Simulation summary

monoclinic Ga4Al3As7 in No. 8 by MACE-MPA-0 (machine-learned potential) => ΔEf -0.4 eV per atom
monoclinic AuAgTe4 in No. 13, -4.5% biaxial strain in the (100) plane by PBEsol => atomic volume 25 Å^3/atom [lab value: unstrained AuAgTe4 (P2/c): volume = 27.81 Å³/atom (diffraction)]
zinc-blende CdS, at 4 GPa by Stillinger-Weber (force field) => atomic volume 23 Å^3/atom [lab value: CdS (F-43m) at ambient pressure: volume = 24.81 Å³/atom (diffraction)]
tetragonal ordered W0.5Mo0.5Co3 in No. 123 by SevenNet-0 (machine-learned potential) => compression modulus 279 GPa
orthorhombic ordered Ge1.5Si1.5N4 in No. 44, -1.5% biaxial strain in the (001) plane by HSE06@PBE => calculated bandgap 3.5 eV
orthorhombic In3Au2AlSb6 in No. 21 by SevenNet-0 (machine-learned potential) => atomic volume 34 Å^3/atom
trigonal CaCO3 in No. 150 by PBEsol => energy difference ΔE with respect to the Pnma phase -5.10 meV per atom
SiGe in Ama2, -1.6% uniaxial strain along [100] by r²SCAN => atomic volume 21 Å^3/atom